MnFePt6Ni (space group Fmm2)
functional: DFT (PBEsol)
unit-cell edge length a: 3.852 angstrom
unit-cell parameter b: 11.24 angstrom
lattice parameter c: 11.60 angstrom
theoretical density: 17.71 g cm⁻³
mean nearest-neighbour distance: 2.587 angstrom

Sr4CaS5 (space group I4/mmm)
functional: WC
hole effective mass (harmonic mean over directions): 0.515 m₀
modulus of rigidity (Hill average): 36.20 GPa
isotropic Young's modulus in the Voigt–Reuss–Hill (VRH) scheme: 89.46 GPa
elastic tensor component C11: 101.8 GPa
elastic tensor component C12: 48.50 GPa

In3AlN3As (space group Pm), under biaxial strain of -1.2% in the (100) plane
functional: DFT (r2SCAN)
longest As bond length in the first coordination shell: 2.578 angstrom
out-of-plane strain ε_⊥ for the (100) orientation: 0.757 %

SnBr2O3S2 (space group P3_121)
functional: TM
hole effective mass (harmonic mean over directions): 1.098 m₀

Cu2NiSn (space group R3m), at 2.5 gigapascals
functional: PET-OMat-S (machine-learned potential)
V/N: 13.6 Å3/atom
measured: Cu2NiSn (Fm-3m) at ambient pressure: volume = 13.26 Å³/atom (diffraction)

YSc4AlN6 (space group P3m1)
functional: DFT (r2SCAN)
bulk modulus B: 209 GPa

Ti2NiPt (space group Pmm2), at 2 gigapascals
functional: SOGGA11
V/N: 15.0 Å3/atom

cubic SrTaO3, under biaxial strain of +3% in the (110) plane
functional: DFT (PBEsol)
V/N: 13.4 Å3/atom

Ti2SnPtS8 (space group P3m1)
functional: MN15
calculated min. direct gap: 2.758 eV

MgAg2ZrSe4 (space group I-4)
functional: DFT (PBEsol)
remark: without LO-TO splitting
highest Γ-point phonon frequency: 271 cm-1

SrRuTeO6 (space group P312)
functional: hybrid DFT (HSE06)
unit-cell edge length a: 5.219 angstrom
lattice parameter c: 5.381 angstrom
theoretical density: 5.394 g cm⁻³
mean nearest-neighbour distance: 2.005 angstrom
min. O–1NN distance: 1.929 angstrom
longest O bond length in the first coordination shell: 1.985 angstrom

LaLuNi4Ga2 (space group P-6m2)
functional: DFT (PBEsol)
elastic tensor component C33: 122.8 GPa
elastic tensor component C44: 27.99 GPa
Voigt-Reuss-Hill Poisson ratio ν_VRH: 0.327
v_L (polycrystal): 4.168 km/s
transverse sound velocity v_t of the polycrystalline aggregate: 2.115 km/s
Debye temperature from elastic constants: 278.1 K